Computed values

| formula | space group | system | theory | remark | result | measured |
|---|---|---|---|---|---|---|
| B20 PtAl | - | - | PBE | - | volume 14.9 Å³ per atom | - |
| HgZnS2 | No. 160 | constrained to the CdZnS2 lattice | PBE | - | computed VBM–CBM gap 0.35 eV | - |
| Ge2Si | No. 156 | (0001)-plane biaxial strain: +1.5% | GW (G0W0 from PBE) | - | computed Eg^dir 0.756 eV | - |
| CuPt-ordered Ga2PAs | - | [0001] axis strained by +2.4%, remaining dimensions unchanged | GFN1-xTB (tight binding) | - | strain energy 4.841 meV atom⁻¹; uniaxial stress σ (positive in tension) 2.725 GPa | - |
| Pb2ZrHfO6 | No. 225 | - | PBEsol | - | calculated density 9.228 g/cm³; mean nearest-neighbour distance 2.228 angstrom; unit-cell parameter a 8.250 angstrom; Hf-site bond length averaged over the 6 nearest neighbours 2.053 angstrom | - |
| Na2ScBiSb | No. 129 | P = 0.5 GPa | PBEsol | - | average DOS within approximately ±0.2 eV of the Fermi level 0.827 states/eV per atom | - |
| A15 Mo3Si | Pm-3n | - | PBEsol | - | incompressibility 268 GPa | - |
| MoW3S6Se2 | Cm | - | rev-vdW-DF2 | - | mh* (harmonic average over directions) 0.696 m_0 | - |
| InGaO3 | No. 8 | [010], [100] shear strain component = +1.5% | PBE | - | conduction-band effective mass 0.16 m_0 | - |
| L12 Au3Ni | Pm-3m | at 2 GPa | PET-OMat-S (machine-learned potential) | - | lowest Γ-point phonon frequency excluding acoustic modes (imaginary reported as negative) 81.82 cm-1 | - |
| Au2PdIn3Sn6 | No. 8 | - | PBEsol | - | volume 24.9 Å³ per atom | - |
| BN | No. 187 | - | GW (G0W0 from LDA) | - | computed Eg^dir 5.908 eV | BN (hexagonal layered, P63/mmc): smallest direct gap = 6.36 eV (film, 300 K, photocurrent excitation spectroscopy) |
| WMoGe2Si2 | Cm | - | optB88-vdW | - | average DOS within approximately ±0.2 eV of the Fermi level 0.140 states/eV per atom | - |
| CSi5 | No. 119 | [100], [001] shear strain component = +2.25% | PBEsol+D3 | - | average DOS within approximately ±0.2 eV of the Fermi level 0.058 states/eV per atom | - |
| Ba2Ag2PSb | No. 187 | - | HSE06 | - | computed Eg^dir 0.590 eV | - |
| V2TaNbO8 | No. 44 | [010] axis strained by -2.4%, remaining dimensions unchanged | PBE | - | average DOS within approximately ±0.4 eV of the Fermi level 0.369 states/eV per atom; spin polarisation in the vicinity of the Fermi level 91.47 %; largest local spin magnetic moment μ_spin 1.740 μB; strain energy 10.05 meV atom⁻¹; uniaxial stress σ (positive in tension) -11.76 GPa | - |
| KLaTi2O6 | No. 38 | P = 4 GPa | PBEsol | - | volume 11.5 Å³ per atom | - |
| MnAlSn | P4/nmm | - | PBEsol | - | average DOS within approximately ±0.2 eV of the Fermi level 0.616 states/eV per atom; largest local spin magnetic moment μ_spin 1.911 μB | - |
| TiSSe | No. 156 | - | LDA | doubtful: it includes the strain energy of another functional's geometry | formation energy -1.39 eV atom⁻¹ | - |
| AlSc4N5 | R-3m | -1% biaxial strain in the (0001) plane | r2SCAN | - | unit-cell parameter a 3.094 angstrom; cell parameter along the c axis 38.29 angstrom; calculated density 4.345 g/cm³; mean nearest-neighbour distance 2.185 angstrom; minimum first-shell distance around Al 2.112 angstrom; maximum first-shell Al–neighbour separation r_max 2.112 angstrom | - |
| ZrTa2N3 | No. 12 | - | PBE | - | unit-cell parameter a 13.79 angstrom; b-axis lattice constant 3.168 angstrom; cell parameter along the c axis 6.316 angstrom; calculated density 12.24 g/cm³; mean nearest-neighbour distance 2.202 angstrom; conventional unit cell angle β 103.2 degrees | - |
| stannite Cu2ZnSnSe4 | - | uniaxially strained by -1.6% along [100] | r2SCAN | - | computed VBM–CBM gap 0.00 eV | unstrained Cu2ZnSnSe4 (I-4): band gap = 1.04 eV |
| PdNi3Si4 | No. 6 | - | rSCAN | - | average DOS within approximately ±0.2 eV of the Fermi level 0.261 states/eV per atom | - |
| Mg2Cd3Te5 | R3m | -2% uniaxial strain along [0001] | PBEsol | - | volume 33.6 Å³ per atom | - |
| W3Al | No. 71 | uniaxially strained by +2.4% along [001] | PBE | - | maximum first-shell Al–neighbour separation r_max 3.166 angstrom; strain averaged over the two transverse directions -0.726 % | - |
| Fe6PtAg | P4/mmm | - | PBEsol | - | calculated density 10.55 g/cm³; mean nearest-neighbour distance 2.597 angstrom; unit-cell parameter a 3.702 angstrom; cell parameter along the c axis 7.331 angstrom; Ag-site bond length averaged over the 12 nearest neighbours 2.619 angstrom | - |
| As | Pm-3m | - | PBEsol | - | ν (Hill average) 0.295; longitudinal sound velocity vl (polycrystalline) 4.737 km s⁻¹; aggregate shear-wave velocity VS 2.556 km s⁻¹; θD^el 315.5 K | As (R-3m): Debye temperature = 275 K (calorimetric, fit at T near theta/2) |
| Cs2InBiBrCl5 | I4mm | -2.25% uniaxial strain along [001] | PBE0@PBE | - | computed VBM–CBM gap 2.37 eV | - |
| Cs4GaTaCl12 | No. 166 | - | PBE | doubtful: it includes the strain energy of another functional's geometry | formation energy -1.67 eV atom⁻¹ | - |
| MgGeN2 | No. 166 | (0001)-plane biaxial strain: +1% | vdW-DF-C09 | without LO-TO splitting | ω_max(Γ) 648 cm-1 | - |
| Bi5SbS9 | - | 2D sheet, +1% in-plane biaxial strain | PBEsol | - | ionization energy 6.14 eV | - |
| KAlTe2 | No. 38 | - | PBE+D3(BJ) | - | average DOS within approximately ±0.2 eV of the Fermi level 0.427 states/eV per atom; average band velocity magnitude at EF 5.964 10⁵ m/s | - |